rhombohedral In5P2AsSb2 (R3m) / HSEsol / calculated band gap: 0.00 eV
triclinic AlGaO3 (P1), neutral aluminum-on-gallium antisite (6-fold site), 30-atom cell / HSE06@PBE / calculated widest gap in the density of states around E_F: 4.837 eV / calculated HOMO-LUMO energy gap ΔE_HL: 4.837 eV; vs lab value: AlGaO3 (alloy, R-3c): band gap 6.45 eV (film, XPS energy-loss onset)
trigonal SnSi5(11-20) surface (P3m1), 5.9 Å film, hydrogen-capped / DFT-PBE (remark: doubtful: it includes the strain energy of another functional's geometry) / excess energy per unit surface area vs. the bulk and free H2 molecules: 0.087 J/m2
monoclinic PtSnSe4 (C2/m), two-dimensional structure, 2 layers / r2SCAN+D3(BJ)-ATM / ionization energy: 5.69 eV
tetragonal CrCaF4 (I4/mcm), hydrogen-on-fluorine substitution, 1 in 16 / DFT (LDA) / total spin magnetic moment of the cell: 16 μB / maximum local spin moment: 4.048 μB
tetragonal NiLaSi(110) surface (I41md), 7.3 Å film / DFT (LDA) / average DOS within approximately ±0.2 eV of the Fermi level: 0.682 states/eV per atom
CsCl-type PdLi (Pm-3m), nickel-on-palladium substitution, 1 in 16 / vdW-DF2 / average DOS within approximately ±0.4 eV of the Fermi level: 0.335 states/eV per atom
rhombohedral NiCoSi4 (R-3m), neutral cobalt-on-nickel antisite, 48-atom cell, from the pure elements / DFT-r2SCAN (remark: doubtful: it includes the strain energy of another functional's geometry) / E_form: -0.17 eV
wurtzite indium nitride(10-10) surface, 9.3 Å film / DFT-HSE06 / EA: 4.73 eV; vs lab value: InN (P63mc): electron affinity 5.8 eV
hexagonal molybdenum mononitride (P63/mmc), neutral nitrogen vacancy, 32-atom cell, N-rich / PET-OMAD-S (machine-learned potential) / E_form: 1.64 eV
CdZnO2 (P4/mmm) / DFT-PBEsol / enthalpy of formation: -1.10 eV per atom
trigonal Sn3VS8 (P-3m1), two-dimensional structure, 2 layers / PBE+D3(BJ) (remark: doubtful: the cells may differ in a second way, such as a distortion that only some of them made, so their differences needn't come from the stated change) / cleaving energy: 0.31 J/m2
ZnPb (Pm-3m) / AM05 (remark: doubtful) / average DOS within approximately ±0.4 eV of the Fermi level: 0.450 states/eV per atom
SnSSe (C2/m), sheet, 1 layer / r2SCAN+D3(BJ) / EA: 5.21 eV
tetragonal RuHfSr2O6 (I4/m) / PBE+rVV10L / net spin moment: 0.20 μB per atom
alpha-tungsten diphosphide, neutral tungsten vacancy, 36-atom cell / optB88-vdW / average DOS within approximately ±0.4 eV of the Fermi level: 0.307 states/eV per atom